Computed values

At the PBE level, L10 AgPd (P4/mmm) shows a D(E) averaged from about 0.4 eV below to about 0.4 eV above E_F of 0.564 states/eV per atom and an enthalpy of mixing ΔH_mix with respect to pure Fm-3m silver and Fm-3m palladium of -44.08 meV/atom.
According to PBEsol, aluminum indium nitride (Al3InN4) (Cm, #8) has a volumetric mass density of 4.493 g/cm3, an avg. NN distance r_NN of 1.920 Å, a cell length a of 11.78 Å, a b-axis lattice constant of 3.206 Å, a length of lattice vector c of 5.574 Å and an interaxial angle β in the conventional cell of 117.8 °.
According to PBEsol, intermetallic TiWMoNi (F-43m, #216) has a lowest q = 0 optical phonon frequency ν_opt (minus sign if imaginary) of 145.7 cm⁻¹, an electron-phonon coupling constant λ of 0.964 and a mean free path of electrons at 300 K of 1.534 nm.
At the PBEsol level, indium aluminum phosphide (InAlP2) (P3m1, #156) (-3% biaxial strain in the (0001) plane) shows a C13 of 51.91 GPa, a C33 of 176.1 GPa, a C44 of 28.08 GPa, a ΔE vs. the undeformed cell of 21.79 meV/atom, a mean in-plane stress σ_∥ (positive = tensile) of -5.230 GPa and a ν (Hill average) of 0.319.
At the GLLB-SC level, NaInO2 (R-3m) shows an electron effective mass of 0.38 m₀.
According to PBEsol, Li3Sb (Fm-3m) (+3.6% shear strain between [001] and [110]) (remark: doubtful: differences from other cells or methods may come from unequal k-meshes, smearings or other settings) has an electron effective mass of 0.36 m₀.
Experiment gives CaGaSnH (P3m1) a volume of 20.68 Å³/atom (diffraction). At the PBE level, calcium gallium tin hydride (CaGaSnH) (P3m1, #156) shows a cell volume per atom of 20.7 Å3/atom.
According to PBEsol, gallium aluminum phosphide (Ga2AlP3) (Imm2, #44) has a lowest q = 0 optical phonon frequency ν_opt (minus sign if imaginary) of 98.61 cm⁻¹, a κ_l,avg (300 K) of 47.23 W m⁻¹ K⁻¹ and a κ_l,avg (300 K, no isotope scattering) of 48.27 W m⁻¹ K⁻¹.
At the PBEsol level, CaSTe4 (Cmcm, #63) (remark: without LO-TO splitting) shows a highest Γ-point phonon frequency of 264 cm⁻¹.
At the PBEsol level, Ga2BAs2Sb (I-4m2, #119) shows a bulk elastic modulus of 76 GPa.
According to PBEsol, rhombohedral Sb (R-3m) (at 1 GPa) has a volumetric change of -2.181 %.
At the PET-MAD-S 1.6 (machine-learned potential) level, Al2PAs (P-4m2, #115) (+4.5% biaxial strain in the (001) plane) shows a cell volume per atom of 22.7 Å3/atom.
When unstrained SiC (3C, F-43m) is measured, the hole mass is 0.45 m_e. According to GFN1-xTB (tight binding), 3C-SiC (F-43m) (-2.4% uniaxial strain along [110]) (remark: doubtful) has a direction-averaged hole mass m_h (harmonic mean) of 0.750 m₀.
At the PBEsol level, orthorhombic barium bromide (Pnma, #62) shows a Debye temperature Θ_D from the average sound velocity of 151.0 K.
According to PBEsol, scandium gallium nitride (Sc3GaN4) (R-3m, #166) has a cell volume per atom of 10.7 Å3/atom.
In the lab, PbSe (Fm-3m) at ambient pressure shows a volume of 28.67 Å³/atom (298 K, diffraction). According to PBE, rock-salt lead(II) selenide (at 2 GPa) has a cell volume per atom of 28.8 Å3/atom.
According to rSCAN, Be4TeSe3 (P-43m, #215) has a cell volume per atom of 18.5 Å3/atom.
At the GW (G₀W₀@PBE) level, zinc-blende beryllium sulphide (+2.4% uniaxial strain along [111]) shows a calculated smallest valence-to-conduction band gap at the same k-point of 6.911 eV.
At the PBEsol level, Zn4SeS3 (P-43m) shows a Hill-averaged shear modulus G_H of 33.25 GPa, a Young's modulus (Voigt–Reuss–Hill average) of 86.96 GPa, a highest Γ-point phonon frequency of the simulation cell of 310.1 cm⁻¹, a ZnSe–ZnS mixing energy (F-43m endmembers as reference) of 7.680 meV/atom, a ν (Hill average) of 0.307 and a longitudinal wave velocity of the polycrystalline aggregate of 5.137 km s⁻¹.
At the PBEsol level, gallium aluminum nitride (GaAlN2) (P3m1, #156) (+1.2% biaxial strain in the (0001) plane) shows a bulk elastic modulus of 182 GPa.
At the HSE06@PBE level, B1 magnesium sulphide shows a calculated band-gap energy of 3.88 eV.
When MgAl2O4 (Fd-3m) is measured, the thermal conductivity is 15.1 W/(m K) (spinel, ceramic). According to PET-MAD-S 1.6 (machine-learned potential), normal spinel magnesium aluminum oxide has a κ_l,avg (300 K) of 33.24 W m⁻¹ K⁻¹ and a κ_l,avg (300 K, no isotope scattering) of 33.71 W m⁻¹ K⁻¹.
According to PBEsol, RuSiO4 (I41md) has a cell volume per atom of 9.1 Å3/atom.
According to r2SCAN, tungsten niobium aluminum carbide (WNbAlC) (P-6m2, #187) has a formation energy of -0.33 eV atom⁻¹.
Measurements on ZrC (Fm-3m) find a volume of 12.98 Å³/atom (298 K, diffraction). According to revPBE, rock-salt zirconium monocarbide (Fm-3m, #225) has a cell volume per atom of 13.2 Å3/atom.
At the PBEsol level, TaMo (Cmmm) shows an electron-phonon coupling constant λ of 0.341 and a mean free path of electrons at 300 K of 12.89 nm.
At the r2SCAN level, cubic rubidium hexafluorogermanate (on the lattice of Rb2PdF6) shows an avg. NN distance r_NN of 2.082 Å and a Ge-site bond length averaged over the 6 nearest neighbours of 1.812 Å.
According to HSE06, potassium scandium telluride (KScTe2) (R-3m, #166) has a calculated smallest valence-to-conduction band gap at the same k-point of 2.243 eV.
As measured, In0.5Ga0.5N (alloy, wurtzite, P63mc) has a band gap of 1.75 eV (film, 295 K, optical absorption). At the HSE06 level, indium gallium nitride (InGaN2) (R3m, #160) (-0.5% uniaxial strain along [0001]) shows a calculated band-gap energy of 1.33 eV.
At the PBEsol level, rock-salt strontium selenide (+4.5% shear strain between [001] and [110]) shows a longitudinal wave velocity of the polycrystalline aggregate of 4.256 km s⁻¹, a v_t (polycrystal) of 2.502 km s⁻¹ and a Debye temperature Θ_D from the average sound velocity of 266.6 K.
At the PET-MAD-S 1.6+D3(BJ) (machine-learned potential) level, MgZn3O4 (Pm-3m) shows a MgO–ZnO mixing energy (Fm-3m endmembers as reference) of -5.321 meV/atom.
Measurements on TaC (Fm-3m) find a plasma energy of 7.9 eV (fit to optical phase data). According to PBE, cubic tantalum monocarbide has an orientationally averaged unscreened plasma frequency of 8.160 eV and a (ρλ)_avg over directions of 7.072 10⁻¹⁶ Ω m².